Simulation summary

[optB88-vdW] 1T-TiSe₂ [P3̄m1, trigonal], at 2 GPa: volume = 21.4 Å³/atom [lab value: TiSe2 (P-3m1) at ambient pressure: volume 21.80 Å³/atom (diffraction)]
[DFT-HSE06] MnMgO₂ [P3m1, trigonal] (remark: doubtful: the step to a band edge, which was taken from another method's bands, may not hold here): calculated band gap = 0.64 eV
[DFT-r2SCAN] Ni₃PtSiGe₃ [Pm, monoclinic], -2.4% uniaxial strain along [001]: calculated band gap = 0.00 eV
[DFT-PBEsol] Ba3RhNbO7 [I4mm], +2.4% biaxial strain in the (100) plane, other dimensions held: energy relative to the unstrained cell = 13.37 meV/atom, mean in-plane stress, positive in tension = 5.924 GPa
[PET-OMAD-S (machine-learned potential)] SnGeS2 [R3m]: volume = 21.4 Å³/atom
[rev-vdW-DF2] Ge2Si [Imma], +2.25% shear strain between [001] and [100]: energy relative to the unstrained cell = 2.225 meV/atom, shear stress = 1.401 GPa
[PBE+U] Mn2PbSn2O8 [C2]: volume = 16.1 Å³/atom
[WC] WTaO₄ [Cmmm, orthorhombic], +2% biaxial strain in the (001) plane, other dimensions held: density of states within about 0.2 eV of the Fermi level = 0.451 states/eV per atom
[PBE+D4] B2 CsCl (remark: doubtful: it includes the strain energy of another functional's geometry): energy relative to the rocksalt structure = 24.15 meV/atom
[DFT-PBEsol] Os₂ThSi₂ [I4/mmm, tetragonal], +3% uniaxial strain along [001]: lowest optical phonon at the zone centre (negative if imaginary) = 96.48 cm⁻¹
[DFT-r2SCAN] AlB2Sb3 [Cmc21], at 16 GPa: density of states within about 0.4 eV of the Fermi level = 0.092 states/eV per atom
[CHGNet 0.3.0 (machine-learned potential)] wurtzite ZnS [P6₃mc, hexagonal]: elastic constant C44 = 17.50 GPa, Poisson's ratio (Hill average) = 0.350, longitudinal speed of sound in a polycrystal = 4.937 km/s, transverse speed of sound in a polycrystal = 2.374 km/s, elastic Debye temperature = 291.4 K [lab value: C44 28.6 GPa, Poisson's ratio 0.31 (single crystal); ZnS (F-43m): longitudinal speed of sound 5.4 km/s (from the elastic moduli and density), transverse speed of sound 2.776 km/s (295 K, Voigt-Reuss-Hill average of measured elastic constants); ZnS (cubic, F-43m): Debye temperature 315 K (300 K)]
[SevenNet-0 (machine-learned potential)] SnCr₂V [Fm3̄m, cubic]: lowest optical phonon at the zone centre (negative if imaginary) = 45.57 cm⁻¹
[DFT (LDA)] BiLa₂ [I4/mmm, tetragonal], +2.25% biaxial strain in the (001) plane: density of states within about 0.2 eV of the Fermi level = 1.435 states/eV per atom
[PET-OMat-S (machine-learned potential)] RuCo2NiSi8 [Cm]: formation energy = -0.39 eV/atom
[DFT-PBE] Al₂CaSi₂ [P3̄m1, trigonal], +1% biaxial strain in the (0001) plane: calculated band gap = 0.00 eV [lab value: unstrained Al2CaSi2 (Al2CaSi2 type, P-3m1): band gap 0 eV (a metal, no gap)]
[DFT-PBE] CdGaInO₄ [R3m, rhombohedral] (remark: without LO-TO splitting): highest zone-center phonon = 579 cm-1
[DFT-PBEsol] Al3As2Sb [P3m1], on the lattice of Ga3As2Sb: bulk modulus = 68 GPa
[revTPSS] MoWO₆ [P4/mmm, tetragonal], at 7.5 GPa: volume = 13.5 Å³/atom
[rev-vdW-DF2] Mo₂SSe₂Te [P3m1, trigonal], +1.5% biaxial strain in the (0001) plane: hole mass (harmonic mean over directions) = 0.908 m_e, energy relative to the unstrained cell = 5.701 meV/atom, mean in-plane stress, positive in tension = 2.979 GPa
[DFT-PBE] Sn₂GeSiN₄ [P2₁, monoclinic], on the lattice of Zn2GeSiN4: calculated smallest direct gap = 0.382 eV
[GFN1-xTB (tight binding)] Ge₃Si [R3m, rhombohedral], -3% biaxial strain in the (10-10) plane: energy relative to the unstrained cell = 19.02 meV/atom, mean in-plane stress, positive in tension = -4.292 GPa
[DFT-PBEsol] Co2Ir [I4/mmm], at 10 GPa: density of states within about 0.4 eV of the Fermi level = 1.317 states/eV per atom, largest spin moment on one atom = 1.389 μB
[PBE+D3(BJ)] Mo₂SeTe₃ [P3m1, trigonal]: volume = 23.0 Å³/atom
[DFT-PBE] In₃BN₄ [Cm, monoclinic]: formation energy = 0.04 eV/atom
[DFT-r2SCAN] KScZr2O6 [P4/mmm] (remark: doubtful: it includes the strain energy of another functional's geometry): formation energy = -3.18 eV/atom
[DFT-PBE] TaYP₂Cl₂ [R3̄m, rhombohedral], at 6 GPa: calculated band gap = 0.00 eV
[DFT-PBEsol] Mo₃Ti₂HfN₆ [P3m1, trigonal], -1.6% biaxial strain in the (0001) plane: volume = 9.8 Å³/atom
[rVV10] TiPBr [P6̄m2, hexagonal], +1.5% biaxial strain in the (0001) plane: strain normal to the (0001) plane = -0.658 %
[PW91] In3GaAs3Sb [Pm]: calculated band gap = 0.00 eV
[HSE06@PBE] Mo₂W₂S₇Se [Pm, monoclinic], -2% uniaxial strain along [010]: calculated smallest direct gap = 1.766 eV
[PET-MAD-S 1.6 (machine-learned potential)] InY₂N₃ [P3̄m1, trigonal] (remark: without LO-TO splitting): highest zone-center phonon = 577 cm-1